| Formula | Space group | Case | measured | Theory | Calculated VBM–CBM gap [eV] |
|---|---|---|---|---|---|
| Bi2AsN | P4/mmm | - | - | HISS | 0.0 |
| AlZn2CuS4 | I-42m | - | - | LDA (VWN) | 1.6 |
| GaPd2Mn | Fm-3m | - | - | optB86b-vdW | 0.0 |
| Ba2Sr2P2O | I4/mmm | -1% biaxial strain in the (001) plane | - | RS-DDH | 1.4 |
| Al2PAs | I-42d | - | - | GW (G0W0@HSE06) | 2.5 |
| RbCuTe | P-6m2 | - | - | CAM-B3LYP | 4.1 |
| LuTaS4 | C2/c | +1% uniaxial strain along [001] | - | HSE12+SOC | 1.5 |
| TiCrSi3C5 | P3m1 | (0001)-plane biaxial strain: +1%, cell clamped out of plane | - | PBEsol+DMFT | 0.0 |
| CaSrRa2Br8 | C2/m | under uniaxial strain of +3% in the [010] direction, other dimensions fixed | - | HSE06 | 5.0 |
| WBaS4 | I41/a | - | - | DSH | 2.9 |
| Zn5Ag3Al4 | Cm | - | - | HSE06 | 0.0 |
| MgO2 | Pa-3 | +3% uniaxial strain along [001] | MgO2 (Pa-3): optical gap 4.41 eV (nanostructure, UV-Vis absorption) | DD-r²SCANH | 8.8 |